WMoSe4 [Pmmn], freestanding sheet, 1-layer by HSE06@PBE → calculated lowest direct band-gap energy E_dir 2.061 eV [experiment: bulk WMoSe4 (alloy, P63/mmc): smallest direct gap 1.56 eV (optical absorption at room temperature)]
(110) zinc-blende SiGe surface, 11.8 Å thick hydrogen-passivated film by DFT-LDA → calculated lowest direct band-gap energy E_dir 0.888 eV